Computed values

W3ZrSSe7 (P3m1) was studied in PBE+D3(BJ), where its calculated band gap equals 0.00 eV.
Within PET-OMat-S (machine-learned potential), ZrV4N5 (I4/mmm) is found to have a volume of 9.6 Å³/atom.
Within PBEsol, TaNbCo4 (F-43m) (remark: doubtful) is found to have a net moment of 0.09 μB/atom.
Within PBE, HfTe2 (Fd-3m) is found to have a volume of 31.7 Å³/atom.
Ga5AlP3As3 (Cm) (+2% axial strain in the [100] direction) was studied in PBEsol, where its hole mass (harmonic mean over directions) equals 0.159 m_e, its energy relative to the unstrained cell equals 2.446 meV/atom and its uniaxial stress, positive in tension equals 1.863 GPa.
Within PBEsol, L12 TiCo3 (Pm-3m) is found to have a density of states within about 0.2 eV of the Fermi level of 1.323 states/eV per atom, a mean Fermi velocity of 2.307 10⁵ m/s and a largest spin moment on one atom of 0.915 μB.
Within PET-MAD-S 1.6+D3(BJ) (machine-learned potential), AgAuBr2 (P3m1) (at 1.5 GPa) is found to have a volume of 25.3 Å³/atom.
Ti8CN7 (Cmmm) (ε_biax = +3% in the (001) plane) was studied in PBEsol, where its density of states within about 0.4 eV of the Fermi level equals 0.418 states/eV per atom.
Experiment gives Sr2NiMoO6 (I4/m) a volume of 12.16 Å³/atom (diffraction). Sr2NiMoO6 (Fm-3m) was studied in PBEsol, where its volume equals 11.9 Å³/atom.
W3MoS6Se2 (P3m1) (+3% axial strain in the [11-20] direction) was studied in PBE+D3(BJ), where its lattice constant a equals 3.191 Å, its lattice constant c equals 24.42 Å, its density equals 7.559 g/cm³, its mean distance to the nearest neighbour equals 2.420 Å, its shortest distance from W to its first shell of neighbours equals 2.399 Å and its longest distance from W to its first shell of neighbours equals 2.539 Å.
Mo2S2SeTe (P3m1) (ε_biax = -1.5% in the (0001) plane) was studied in HSE06@PBE, where its calculated smallest direct gap equals 1.734 eV.
Experimentally, unstrained Li2CdSiO4 (Pnma) has a volume of 11.11 Å³/atom (diffraction). Li2CdSiO4 (C2221) (+0.5% axial strain in the [001] direction) was studied in MACE-MPA-0 (machine-learned potential), where its volume equals 12.3 Å³/atom.
Within PBE+SOC, WGeSi (I4mm) (ε_biax = +2.25% in the (100) plane) is found to have a density of states within about 0.2 eV of the Fermi level of 0.225 states/eV per atom and a mean Fermi velocity of 4.477 10⁵ m/s.
RuNiSi4 (R-3m) was studied in MACE-MPA-0 (machine-learned potential), where its energy of formation equals -0.34 eV/atom.
Within PBE, MgZnO2 (R-3m) (ε_biax = +1.5% in the (0001) plane) is found to have an energy relative to the unstrained cell of 4.082 meV/atom and a mean in-plane stress, positive in tension of 4.810 GPa.
Within rigid-ion Morse (force field), Ruddlesden-Popper Ba2SnO4 is found to have a lowest optical phonon at the zone centre (negative if imaginary) of 86.59 cm⁻¹.